compound  space group  method  remark  net moment [μB per atom]  measured
Ti3B3N  Cmcm, #63  HSE  -  0.00  -
Li2Sn(OH)6  P-31m, #162  r²SCAN  -  0.00  -
SmMn2Ge2  I4/mmm  r²SCAN  4f moments left out  0.00  saturation moment per atom = 0.82 μB (ThCr2Si2-type body-centred tetragonal, single crystal, SQUID magnetometry)
BaV3O8  Cm  r²SCAN  the magnetic order is undecided  0.08  -
BaAl2H8  R-3m, #166  r²SCAN  -  0.00  -
SrP3  C2/m, #12  r2SCAN+rVV10  -  0.00  -
monoclinic FeNbO4  P2/c, #13  r²SCAN  -  0.00  -
Mn2RuAl  F-43m  r²SCAN  -  0.00  -
hexagonal LiZnSb  P63mc, #186  r²SCAN  -  0.00  -
Nb3O  R-3c  r²SCAN  -  0.00  -
ZrTi3  P63/mmc, #194  r²SCAN  -  0.00  -
1T-TiTe2  -  vdW-DF3-opt2  -  0.00  -
TiGeSi  C2/c  r²SCAN  -  0.00  -
AgCuGa2Te2Se2  C2  r2SCAN+rVV10  -  0.00  -
Li4BeF6  P-1  r²SCAN  -  0.00  -
BaCu3S3  Pm-3n, #223  r2SCAN+rVV10  -  0.00  -